crystal & symmetry & case & theory & mean atomic volume [Å3/atom] & lab value \\
\hline
BeCu$_{2}$Cl$_{4}$ & I-42m, #121 & at 8 GPa & PBEsol+D3(BJ) & 16.0 & - \\
SrHgAsH & P3m1, #156 & - & DFT (LDA) & 20.0 & - \\
BaMgBiF & P4/nmm, #129 & - & r²SCAN+D3(BJ) & 26.4 & - \\
LaSc$_{3}$S$_{4}$ & Pm-3m, #221 & biaxially strained by -0.75% in the (001) plane & SCAN+rVV10 & 19.6 & - \\
YScCTe & P-3m1, #164 & - & DFT (r2SCAN) & 20.3 & - \\
Ti3AlC & Pm-3m & +1.2% biaxial strain in the (001) plane & DFT (r2SCAN) & 14.7 & - \\
Ag$_{2}$In$_{2}$Zr$_{2}$Te$_{5}$Se & Pm, #6 & - & DFT (PBEsol) & 27.4 & - \\
Pt2SSeTe2 & Cm & - & r²SCAN+rVV10 & 21.8 & - \\
4H-SiC & - & biaxially strained by +0.5% in the (10-10) plane & DFT (r2SCAN) & 10.4 & unstrained SiC (24-layer polytype, R3m): volume = 10.37 Å³/atom (diffraction) \\
Al$_{4}$SiC$_{4}$ & P6$_{3}$mc, #186 & +2% [1-100] uniaxial strain & DFT (r2SCAN) & 11.3 & unstrained Al4SiC4 (P63mc): volume = 11.20 Å³/atom (298 K, diffraction) \\
BaZn2AlSn & I4mm & - & hybrid DFT (HSE06) & 24.4 & - \\
TlHBr$_{2}$ & I4/mcm, #140 & - & TPSS & 29.3 & - \\